Calculated properties

Ge$_2$N$_2$O (space group No. 36)
functional: PET-OMAD-S (machine-learned potential)
cell volume per atom: 13.8 Å^3/atom
lab value: volume = 13.68 Å³/atom (diffraction)

Y$_6$AsPS$_4$ (space group No. 12)
functional: r²SCAN+D3(BJ)
cell volume per atom: 21.7 Å^3/atom

C$_6$Br$_4$O$_6$Ru$_2$ (space group No. 12)
functional: HSE06+D3(BJ)
cell volume per atom: 19.5 Å^3/atom

MgPbSn2Te4 (space group P2/m), +3% biaxial strain in the (001) plane
functional: DFT-r2SCAN
cell volume per atom: 32.6 Å^3/atom

Nb4WCN4 (space group P-6m2)
functional: PET-OMat-S (machine-learned potential)
cell volume per atom: 11.1 Å^3/atom

RbInSe (space group No. 63)
functional: DFT-HSE06
cell volume per atom: 34.1 Å^3/atom

ICl (space group P21/c)
functional: BEEF-vdW
remark: doubtful: it relaxed to a cell whose proportions differ from the given one's by over 8%
cell volume per atom: 41.5 Å^3/atom
lab value: volume = 35.72 Å³/atom (diffraction)

NaTbO$_2$ (space group No. 141), biaxially strained by +0.5% in the (001) plane
functional: HISS
cell volume per atom: 13.9 Å^3/atom

Pb2SnSTe2 (space group Imm2)
functional: DFT-PBEsol
remark: doubtful: it relaxed to a cell whose proportions differ from the given one's by over 8%
cell volume per atom: 30.0 Å^3/atom

Ca$_2$In$_2$S$_5$ (space group No. 164)
functional: vdW-DF2
cell volume per atom: 27.2 Å^3/atom

ZnSbAs (space group No. 156)
functional: optB86b-vdW
cell volume per atom: 21.8 Å^3/atom

marcasite-type iron diselenide (space group No. 58), biaxially strained by +3% in the (010) plane
functional: DFT-PBEsol
cell volume per atom: 16.7 Å^3/atom
lab value: unstrained FeSe2 (Pnnm): volume = 16.52 Å³/atom (198 K, diffraction)

Hf$_3$Co (space group No. 123)
functional: DFT-r2SCAN
cell volume per atom: 18.6 Å^3/atom

FrKCl$_2$ (space group No. 166)
functional: PET-MAD-S 1.6 (machine-learned potential)
cell volume per atom: 38.3 Å^3/atom

SrZnAsH (space group P3m1)
functional: DFT-PBEsol
cell volume per atom: 17.9 Å^3/atom

BeAg2GeSe4 (space group I-4)
functional: AM05
cell volume per atom: 22.6 Å^3/atom

CaIn$_2$PbI$_5$Br (space group No. 1)
functional: DFT-HSE06
cell volume per atom: 44.3 Å^3/atom

TaNb3 (space group P2/m)
functional: optB88-vdW
cell volume per atom: 18.2 Å^3/atom

MoFe$_2$Rh (space group No. 139)
functional: DFT-PBEsol
cell volume per atom: 12.2 Å^3/atom

Rb$_2$PdOSe (space group No. 44)
functional: rev-vdW-DF2
cell volume per atom: 24.2 Å^3/atom

La$_4$AlGa$_3$ (space group No. 8), biaxially strained by +1% in the (001) plane
functional: CHGNet 0.3.0 (machine-learned potential)
remark: doubtful: it relaxed to a cell whose proportions differ from the given one's by over 8%
cell volume per atom: 28.5 Å^3/atom

Ta$_2$HfSi$_2$C$_5$ (space group No. 156)
functional: rVV10
cell volume per atom: 13.4 Å^3/atom

Ti$_4$CuHg$_3$ (space group No. 139)
functional: DFT-HSE06
cell volume per atom: 17.6 Å^3/atom

Ba$_4$P$_2$O (space group No. 64), biaxially strained by +0.5% in the (001) plane
functional: DFT-PBEsol
cell volume per atom: 30.7 Å^3/atom

CsAgHgSe$_2$ (space group No. 119)
functional: DFT-r2SCAN
cell volume per atom: 29.4 Å^3/atom

Ta$_3$Mo (space group No. 10)
functional: DFT-PBEsol
cell volume per atom: 17.0 Å^3/atom

HfTiN$_2$S (space group No. 107), biaxially strained by +1% in the (001) plane
functional: PET-OMAD-S (machine-learned potential)
cell volume per atom: 18.2 Å^3/atom

MgZnO$_2$ (space group No. 123), -0.5% strain applied along the [110] axis
functional: PET-OMAD-S (machine-learned potential)
cell volume per atom: 9.5 Å^3/atom

CuGe$_2$As$_3$ (space group No. 8)
functional: HSEsol
cell volume per atom: 21.4 Å^3/atom

rock-salt germanium monosulfide
functional: rVV10
cell volume per atom: 20.9 Å^3/atom
lab value: GeS (Pnma): volume = 20.54 Å³/atom (diffraction)

fluorite-type cobalt disilicide, biaxially strained by +3% in the (110) plane
functional: SCAN+rVV10
cell volume per atom: 12.7 Å^3/atom
lab value: unstrained CoSi2 (Fm-3m): volume = 12.87 Å³/atom (diffraction)

Pb$_2$CdSn$_3$Se$_6$ (space group No. 12)
functional: DFT (LDA)
cell volume per atom: 26.2 Å^3/atom